- orthorhombic TaIr2 in Cmmm, no. 65, -4.5% uniaxial strain along [100]: r2SCAN longest Ir bond length in the first coordination shell 2.941 angstrom, strain averaged over the two transverse directions 1.665 %
- trigonal W2Mo2SSe7 in P3m1, no. 156, +1.5% biaxial strain in the (0001) plane, other dimensions held: r²SCAN+rVV10 electron effective mass 0.63 m_0
- orthorhombic NaO (disodium peroxide) in Cmce, no. 64: PBEsol transverse sound velocity v_t of the polycrystalline aggregate 3.215 km s⁻¹, Debye temperature from elastic constants 453.7 K
- monoclinic NiOF3 in C2/m, no. 12, -2.4% uniaxial strain along [010], other dimensions held: LDA+U largest local magnetic moment (spin contribution) 2.025 μ_B
- SrSi2-type barium silicide: WC lowest optical phonon frequency at Γ (imaginary shown as negative) 54.40 cm^-1
- monoclinic Ba2SbAsO6 in Cm, no. 8: PBEsol strong optical absorption onset E_onset at 10 μm⁻¹ 1.466 eV, power reflection coefficient at 589 nm 17.59 %, optical constant n at 589 nm 2.380, extinction coefficient at 589 nm 0.358, optical constant n at 193 nm 2.437, extinction coefficient at 193 nm 0.803
- tetragonal FeCo4Zn2Sn in P4/mmm, no. 123: r2SCAN (remark: doubtful) orbital part of the moment on the most strongly magnetic element 0.047 μ_B
- Ta3Mn2Pd in P4/mmm: MACE-MPA-0 (machine-learned potential) (remark: without LO-TO splitting) top zone-centre optical mode 213 cm^-1
- triclinic C4H5I3O3 in P-1, no. 2, at 6 GPa: r²SCAN+D3(BJ) mean atomic volume 12 A^3/atom
- orthorhombic Fe5Pt4Pd in Pmmm, no. 47: PBEsol mean atomic volume 13 A^3/atom
- foordite tin niobate, +4.5% biaxial strain in the (001) plane: HSE06 calculated band gap 2.7 eV; vs expt.: unstrained SnNb2O6 (C2/c): optical gap 2.3 eV (powder, diffuse reflectance)
- orthorhombic PtCu6 in Fmmm, no. 69: PBEsol lowest optical phonon frequency at Γ (imaginary shown as negative) -73.28 cm^-1
- tetragonal BaFeO2H in P4/mmm, no. 123, spins parallel: LDA magnetic moment 0.6 μB per atom
- C23H12F3NO6S4 in P-1, at 2 GPa: rVV10 calculated minimum direct band gap 0.774 eV
- orthorhombic GeH3Cl (monochlorogermane) in Cmc21, no. 36, at 1 GPa: HSE06+D3 (remark: without LO-TO splitting) top zone-centre optical mode 2239 cm^-1
- Pt5PbGe in P4/mmm: LDA heat of formation -0.2 eV per atom
- tetragonal Sr2AgPd3Al4 in P-4m2, no. 115: PET-OMAD-S (machine-learned potential) Hill shear modulus 19.53 GPa, Hill Young's modulus E_H 54.09 GPa, C11 109.3 GPa, C12 47.16 GPa, C13 74.40 GPa, C33 101.1 GPa
- cubic Cs2InBiBr6 in Fm-3m, no. 225, -2% biaxial strain in the (001) plane: B3LYP calculated minimum direct band gap 1.473 eV
- orthorhombic BeHgCdS3 in Imm2, no. 44: HSE06 strong optical absorption onset E_onset at 10 μm⁻¹ 3.148 eV, power reflection coefficient at 589 nm 21.38 %, optical constant n at 589 nm 2.713, extinction coefficient at 589 nm 0.122, optical constant n at 193 nm 2.445, extinction coefficient at 193 nm 1.302
- scheelite-type zirconium(IV) silicate: CHGNet 0.3.0 (machine-learned potential) mean atomic volume 10 A^3/atom; vs expt.: volume 9.81 Å³/atom (diffraction)
- Sc3In3Sb2Se4 in P-1: PBEsol mean atomic volume 25 A^3/atom
- tetrabromomethane phase II, at 6 GPa: PET-OMAD-S+D3(BJ) (machine-learned potential) mean atomic volume 21 A^3/atom; vs expt.: CBr4 (C2/c) at ambient pressure: volume 31.88 Å³/atom (diffraction)
- tetragonal Pb2SnNbO6 in P4/mmm, no. 123: r2SCAN heat of formation -1.9 eV per atom
- cubic KYbBr3 in Pm-3m, no. 221, +0.75% biaxial strain in the (111) plane: r²SCAN+SOC (remark: 4f levels left out) hole effective mass m_h* harmonically averaged over directions 1.408 m_0